Simulation summary

In the lab, WO3 (P21/c) shows a = 7.297, b = 7.528, c = 7.68 Å (monoclinic, powder, P21/n setting, XRD Rietveld refinement, on the paper's own axes). With rVV10, we obtain for monoclinic tungsten(VI) oxide (P21/c) (remark: it relaxed far from the starting structure) a lattice parameter a of 7.416 Å, a length of lattice vector b of 7.553 Å, a length of lattice vector c of 10.584 Å and an interaxial angle β of 133.16 deg.
In the lab, CaTiO3 (Pnma) shows a band gap of 3.4 eV (n-type). With vdW-DF-cx, we obtain for cubic perovskite calcium titanium oxide a theoretical energy band gap of 1.91 eV.
Measurements on MnAs (P63/mmc) find a = 3.723 Å (NiAs type). Calculations on α-MnAs (P63/mmc) with DFT-PBE yield a lattice parameter a of 3.660 Å and a length of lattice vector c of 5.500 Å.
With DFT-HSE06, we obtain for monoclinic K3GdF6 (P21/c) a theoretical direct gap Eg^dir of 8.22 eV.
As measured, CuCl (F-43m) has a zone-centre LO phonon of 210 cm⁻¹ (from spacing of broad-band emission structure, low temperature, luminescence phonon structure). Calculations on nantokite (cuprous chloride) with HSEsol yield a highest vibrational frequency at Γ including longitudinal-transverse optical splitting of 210 1/cm and a LO phonon frequency at Γ of 210 1/cm.
In experiments on BaZrO3 (Pm-3m), the band gap is 5.0 eV (perovskite, powder, optical spectroscopy). Calculations on cubic BZO (based on the r2SCAN crystal structure) with LC-ωPBE yield a theoretical energy band gap of 10.17 eV.
In experiments on Pt (Fm-3m), the bulk modulus is 278.3 GPa (298 K, isothermal). With PET-MAD, Reuss's bound at 300 K, on a structure that the potential relaxed and DFT didn't, we obtain for Pt (Fm-3m) a bulk modulus B of 206 GPa.
With DFT-r2SCAN, we obtain for monoclinic Pb3BiV3O12 (Cc) a cohesive energy per atom of 5.18 eV atom⁻¹.